C4H12O6P2 (P-1): calculated and measured properties

### Volume
| source | value | notes |
|---|---|---|
| r2SCAN+rVV10 | 8.91 Å³/atom | calculated |
| expt. | 9.49 Å³/atom | 297 K, diffraction |